Ca2Pb3O8 in C2/m by GGA-PBEsol => atomic volume 15.2 A^3/atom
BeHgGe2As4 in I-42m by PET-MAD-S 1.6 (machine-learned potential) => atomic volume 22.5 A^3/atom
TiAg in Pm-3m by SevenNet-0 (machine-learned potential) => atomic volume 17.8 A^3/atom; vs experiment: TiAg (P4/mmm): volume = 17.17 Å³/atom (diffraction)
B1 potassium fluoride, biaxial ε∥ = +1.6%, (111) plane by r²SCAN => atomic volume 19.1 A^3/atom; vs experiment: unstrained KF (Fm-3m): volume = 19.11 Å³/atom (diffraction)
IrCu8 in I4/mmm, ε_[110] = +1.5%, uniaxial by DFT-LDA => atomic volume 11.3 A^3/atom
CdMg2S2Se in Cmc2_1 by GGA-PBEsol => atomic volume 24.3 A^3/atom
SrCa3Cu2 in P4mm by HSE => atomic volume 31.6 A^3/atom
TaNbRu6 in P4/mmm by GGA-PBEsol => atomic volume 14.3 A^3/atom
PdNi2Ga in P4/mmm, biaxial ε∥ = -0.8%, (110) plane by HSE (remark: doubtful: it relaxed to a cell whose proportions differ from the given one's by over 8%) => atomic volume 12.8 A^3/atom
BaPbCdO2Cl2 in Cm by SCAN+rVV10 => atomic volume 22.5 A^3/atom
MAX-phase Zr2GaC by N12 => atomic volume 16.4 A^3/atom
B2 TiRu in Pm-3m by r²SCAN => atomic volume 14.4 A^3/atom; vs experiment: volume = 14.42 Å³/atom (diffraction)
MgNi3Sc4 in Im-3m by r²SCAN => atomic volume 17.0 A^3/atom
Ga4BP4Sb in R3m, pressure: 3 GPa by HSE => atomic volume 19.5 A^3/atom
lanthanum scandate in R-3 by SevenNet-0 (machine-learned potential) => atomic volume 14.7 A^3/atom; vs experiment: LaScO3 (Pnma): volume = 13.31 Å³/atom (diffraction)
InBSb2 in P-4m2, ε_[001] = -0.8%, uniaxial by GGA-PBEsol => atomic volume 25.3 A^3/atom
Pb2CdI6 in P-31m, pressure: 3 GPa by CHGNet 0.3.0+D3(BJ) (machine-learned potential) (remark: doubtful: it relaxed to a cell whose proportions differ from the given one's by over 8%) => atomic volume 34.8 A^3/atom
In3Ga2As5 in R3m by N12 => atomic volume 25.9 A^3/atom
Sn7C3 in Imm2 by r²SCAN => atomic volume 22.8 A^3/atom
ScZrGa in P4/nmm by SevenNet-l3i5 (machine-learned potential) (remark: doubtful: it relaxed to a cell whose proportions differ from the given one's by over 8%) => atomic volume 20.8 A^3/atom
Sb2O2S in P2_1/m by SCAN+rVV10 => atomic volume 21.2 A^3/atom
TiMoSi3C5 in P3m1 by SevenNet-0 (machine-learned potential) => atomic volume 11.4 A^3/atom
Au7Cu in Fmmm by r²SCAN => atomic volume 16.9 A^3/atom
Pd2Te2SeS in Pm by GGA-PBEsol => atomic volume 20.6 A^3/atom
ScRh2NiB in P4/mmm, biaxial ε∥ = -3%, (110) plane by TM => atomic volume 12.5 A^3/atom
Zr2Ir in I4/mmm by AM05 => atomic volume 18.7 A^3/atom
PtNi5 in P-6m2, biaxial ε∥ = -1.5%, (0001) plane by DFT-LDA => atomic volume 11.0 A^3/atom
CsTlPb2Cl6 in R3 by GGA-PBEsol => atomic volume 34.0 A^3/atom
YCuTeS in Cm by HSE12 => atomic volume 24.4 A^3/atom
Ge9Si in I-4 by MACE-MPA-0 (machine-learned potential) => atomic volume 23.0 A^3/atom
scandium(III) selenide in C2/c by r²SCAN => atomic volume 24.2 A^3/atom
Cs2AgAuTiS4 in C222 by WC => atomic volume 26.7 A^3/atom